First-principles data

formula & space group & case & experiment & method & remark & result \\
\hline
NiPtBi$_{2}$ & P$\bar{3}$m1 & - & - & r2SCAN & - & cell volume per atom 21.2 Å^3/atom \\
V$_{5}$RuGe$_{2}$ & P$\bar{4}$m2 & Pd$_{\mathrm{Ru}}$, 1 in 4 & - & OFR2 & doubtful: it includes the strain energy of another functional's geometry & energy of substitution 0.95 eV \\
Be2SSe & P-4m2 & P substituting for S, 1 in 16 & - & HSE12 & - & computed maximum gap around the Fermi energy 2.252 eV; computed electronic gap between occupied and empty levels 1.076 eV; net spin magnetization integrated over the cell 1 μB; max. atomic spin moment m$_{s}$ 0.267 μB \\
rock-salt HfC & Fm-3m & Na substituting for Hf, 1 in 16 & - & PBEsol & - & electronic density of states near the Fermi level (within about 0.4 eV) 0.256 states/eV per atom \\
TaNb$_{5}$As$_{2}$P$_{4}$ & P1 & As$_{\mathrm{Nb}}^{0}$ (site 5 of 5), 48-atom cell, from the pure elements & - & r2SCAN+SOC & doubtful: it includes the strain energy of another functional's geometry & E$_{form}$ 4.49 eV \\
In$_{3}$Ga$_{3}$PSb$_{5}$ & Pmm2 & Ga$_{\mathrm{Sb}}^{0}$ (site 2 of 3), 24-atom cell, from the pure elements & - & r2SCAN & - & E$_{form}$ 1.40 eV \\
ZnTiF$_{6}$ (zinc hexafluorotitanate) & R$\bar{3}$ & - & - & HSE06 & - & computed bandgap energy 6.58 eV \\
LaBi$_{2}$Sb$_{2}$ & Cmcm & - & - & r2SCAN & doubtful: it includes the strain energy of another functional's geometry & formation enthalpy -0.48 eV/atom \\
Mg$_{2}$B & P$\bar{3}$m1 & - & - & rSCAN & doubtful: it includes the strain energy of another functional's geometry & formation enthalpy -0.07 eV/atom \\
ordered Ga$_{0.25}$Al$_{0.75}$P$_{0.25}$Sb$_{0.75}$ & R3m & (11$\bar{2}$0)-oriented surface, 6.4 Å film & - & HSE03+SOC & doubtful: this k-mesh is coarse for a metal & IP 5.30 eV \\
BaSiSe$_{3}$ & C2/m & (001)-oriented surface, 5.3 Å film & - & vdW-DF3-opt1 & - & IP 5.40 eV \\
Sc$_{4}$Rh$_{2}$PdZn & R$\bar{3}$m & Ti$_{\mathrm{Sc}}$ (next to 1 Pd, 4 Rh and 3 Zn), 1 in 16 & - & SevenNet-l3i5 (machine-learned potential) & - & energy of substitution 0.53 eV \\
ZrTeS4 & - & Sb substituting for S (next to 2 Te and 1 Zr) in a sheet, 1 in 48 & - & PBEsol & doubtful & vacuum work function 5.90 eV \\
Rh2O3(II)-type aluminium oxide & - & - & Al2O3 (phase not stated): band gap 8.7 eV (approximate value) & HSE06 & - & computed maximum gap around the Fermi energy 7.502 eV; computed electronic gap between occupied and empty levels 7.502 eV \\
Zn$_{14}$MgSi$_{13}$O$_{42}$ & R3 & - & - & r2SCAN & - & computed maximum gap around the Fermi energy 4.423 eV; computed electronic gap between occupied and empty levels 0.000 eV \\
Ta2VMo3 & R-3m & - & - & r2SCAN & - & electronic density of states near the Fermi level (within about 0.4 eV) 0.724 states/eV per atom; E$_{mix}$ (ref. TaV$_{2}$ and TaMo$_{2}$, both Fd$\bar{3}$m) -67.76 meV/atom \\
Y$_{4}$RuNi$_{3}$ & P4/mmm & V$_{\mathrm{Y}}^{0}$ (next to 4 Ni and 4 Ru), 32-atom cell & - & N12 & - & electronic density of states near the Fermi level (within about 0.4 eV) 0.677 states/eV per atom \\
γ-SrRh$_{2}$As$_{2}$ & - & (101)-oriented surface, 15.2 Å film & - & r2SCAN+SOC & - & electronic density of states near the Fermi level (within about 0.2 eV) 0.406 states/eV per atom \\
ScAu$_{4}$ & I4/m & (001)-oriented surface, 8.1 Å film & - & HSE06 & - & electronic density of states near the Fermi level (within about 0.2 eV) 0.474 states/eV per atom \\
Ba$_{4}$In$_{2}$O & P2$_{1}$/m & C$_{\mathrm{O}}$, 1 in 4 & - & PBEsol & - & electronic density of states near the Fermi level (within about 0.4 eV) 0.832 states/eV per atom \\
Ga$_{3}$As$_{2}$N & Cmc2$_{1}$ & - & - & PBEsol & - & cell volume per atom 18.1 Å^3/atom \\
In3SeF7 & - & O substituting for F (site 1 of 3) in a sheet, 1 in 21 & - & PBEsol & doubtful & vacuum work function 7.39 eV \\
Y2PtAl6Ge4 & R-3m & - & - & PBEsol & - & electronic density of states near the Fermi level (within about 0.4 eV) 0.240 states/eV per atom \\
BaSr$_{5}$N$_{3}$H$_{3}$ & P31m & - & - & r2SCAN & doubtful & directionally averaged hole effective mass (harmonic mean) 2.962 mₑ \\
RaHN & I4mm & neutral Ra vacancy, 24-atom cell & - & OFR2 & - & computed maximum gap around the Fermi energy 0.912 eV; computed electronic gap between occupied and empty levels 0.000 eV \\
Nb$_{3}$MoN$_{4}$ & P$\bar{6}$m2 & Mo$_{\mathrm{Nb}}^{0}$ (site 2 of 2), 32-atom cell & - & MS2 & - & electronic density of states near the Fermi level (within about 0.4 eV) 0.386 states/eV per atom \\
Au$_{3}$Ag$_{2}$ & I4/mmm & (110)-oriented surface, 8.1 Å film & - & r2SCAN & - & avg. NN distance r$_{NN}$ 2.865 Å; film thickness measured between the outermost atomic centers 6.221 Å; shortest nearest-neighbor distance 2.837 Å \\
HfNiP & P6$_{3}$/mmc & (11$\bar{2}$0)-oriented surface, 5.5 Å film & - & MS-PBEl & doubtful: it includes the strain energy of another functional's geometry & surface formation energy 2.12 J/m2 \\
CoCu$_{3}$Al & I4mm & (110)-oriented surface, 5.6 Å film & - & LDA & doubtful: it includes the strain energy of another functional's geometry & surface formation energy 1.89 J/m2 \\
Co$_{4}$Ni$_{3}$ & P6$_{3}$/m & - & - & HSEsol & - & magnetization M 1.48 μB per atom \\
Sr$_{2}$Sb$_{2}$O$_{7}$ (strontium pyroantimonate) & Imma & - & band gap 3.86 eV (powder, UV-vis diffuse reflectance) & vdW-DF-C09 & - & computed maximum gap around the Fermi energy 1.471 eV; computed electronic gap between occupied and empty levels 1.471 eV \\
Li6Sn2SiF18 & P3 & - & - & PBEsol+D3 & doubtful: it includes the strain energy of another functional's geometry & E$_{mix}$ (ref. Li$_{2}$SnF$_{6}$ and Li$_{2}$SiF$_{6}$, both P321) 5.851 meV/atom \\